[DFT-r2SCAN] Na2CoMnO4 (space group No. 10): largest atomic moment = 2.62 μB, magnetisation = 0.00 T, lead of parallel spins over the best other order = -65 meV per magnetic atom
[r2SCAN+U+rVV10] KVMoCl6 (space group No. 1): calculated least direct gap = 2.70 eV
[DFT-r2SCAN] NiVReO6 (space group No. 102): net moment = 0.00 μB/atom
[DFT-r2SCAN] YPaPt2 (space group No. 26): net moment = 0.00 μB/atom
[r2SCAN+rVV10] TiTaNbMo (space group No. 216): energy of formation = -0.01 eV/atom
[r2SCAN+rVV10] Au2SnBr2F4 (space group No. 69): volume = 20.2 Å³/atom
[DFT-r2SCAN] NaCrSe2 (space group No. 166): density = 4.67 g/cm³, energy above competing phases = -95 meV/atom, cohesive energy = 3.51 eV/atom
[HSEsol] BaAu2SiS4 (space group No. 20): volume = 23.5 Å³/atom
[DFT-HSE06] lithium metaborate (space group No. 166): net moment = 0.00 μB/atom
[r2SCAN+rVV10] lead zinc tungstate (space group No. 146): net moment = 0.00 μB/atom
[DD-r2SCANH with spin-orbit coupling] strontium hexafluorosilicate (space group No. 225): calculated band gap = 14.04 eV
[r2SCAN+U] CaMoF6 (space group No. 225): density = 2.78 g/cm³, energy above competing phases = -32 meV/atom
[DFT-r2SCAN] ScBC (space group No. 63): volume = 10.8 Å³/atom
[DFT-r2SCAN] Bi2Al2Cr2O9 (space group No. 55): largest atomic moment = 2.35 μB, magnetisation = 0.00 T, lead of parallel spins over the best other order = -39 meV per magnetic atom
[DFT-HSE06] K2BaO2 (space group No. 15): energy of formation = -1.57 eV/atom
[PBEsol+U+V] CsZnFeF6 (space group No. 74), element: Fe: mean U by linear response = 5.36 eV, mean V to the ligands by linear response = 1.35 eV, d share of the valence-band top by PBEsol+U+V = 6 %
[DFT-r2SCAN] BaAg2Se2 (space group No. 164): density = 6.35 g/cm³, energy above competing phases = 11 meV/atom, cohesive energy = 3.61 eV/atom
[DFT-r2SCAN] platinum diantimonide (space group No. 58): density = 10.19 g/cm³, energy above competing phases = 7 meV/atom, cohesive energy = 4.11 eV/atom, states at Fermi level = 0.17 per eV per atom; vs lab value: PtSb2 (geversite, pyrite type, Pa-3): density = 10.91 g/cm³
[DFT-PBE] perovskite-type LuRh3B: volume = 14.5 Å³/atom; vs lab value: volume = 13.99 Å³/atom (diffraction)
[DFT (LDA)] TlLu(PO4)2 (space group No. 12), compare: mixture: volume in LDA = 12.70 Å³ per atom, formation energy in LDA = -2.577 eV per atom
[AFQMC on cohesion (with the RPA's size correction)] SrGeO3 (space group Pm-3m): cohesive energy by AFQMC = 5.27 eV per atom, share of the cohesive energy that comes from correlation = 40 %
[DFT-HSE06] AlCrO3 (space group No. 148): calculated least direct gap = 5.37 eV
[DFT-HSE06] La3Cu3Sb4 (space group No. 220): calculated band gap = 0.53 eV
[DFT-PBE] YPtSi (space group No. 62), no spin: volume = 18.8 Å³/atom